compound, space group, case, functional, result, experiment
YSc2GaN4, "P4mm, #99", -, PBE, mean electron mass 0.46 m_e, -
Zr2CSi, R-3m, -, PBEsol, density of states within about 0.2 eV of the Fermi level 0.346 states/eV per atom; mean Fermi velocity 5.679 10⁵ m/s, -
HfTiSi2, "Pmc2_1, #26", -, PBEsol, density of states within about 0.2 eV of the Fermi level 0.274 states/eV per atom, -
KLaSn2O6, P4/mmm, -, r2SCAN, calculated smallest direct gap 2.857 eV, -
SnSeO4, "Pnma, #62", -, r2SCAN+rVV10, volume 15.2 Å³/atom, -
Ti2GeSi3, "C2, #5", (001) plane strained biaxially by -4.5%, PBE, density of states within about 0.2 eV of the Fermi level 0.377 states/eV per atom, -
CdZnTe2, "P-4m2, #115", (110) plane strained biaxially by +1.2%, PBEsol, volume 31.2 Å³/atom, -
RuPtAgAl, "F-43m, #216", -, PET-OMat-S (machine-learned potential), shear modulus (Hill average) 44.48 GPa; Young's modulus (Hill average) 123.1 GPa; elastic constant C11 203.3 GPa; elastic constant C12 162.7 GPa; elastic constant C44 74.75 GPa; Poisson's ratio (Hill average) 0.384, -
alpha-cristobalite SiO2, P41212, -, r2SCAN+rVV10, volume 13.5 Å³/atom, "volume 14.36 Å³/atom (301 K, diffraction)"
GaAlAsSb, P3m1, +0.8% biaxial strain in the (0001) plane, PBE, lowest optical phonon at the zone centre (negative if imaginary) 50.69 cm⁻¹, -
ZrTi3O8, "P-4m2, #115", -, HSE06, calculated smallest direct gap 3.729 eV, -
NbV2MoS6, "R3, #146", -, PBEsol, energy of formation -0.94 eV/atom, -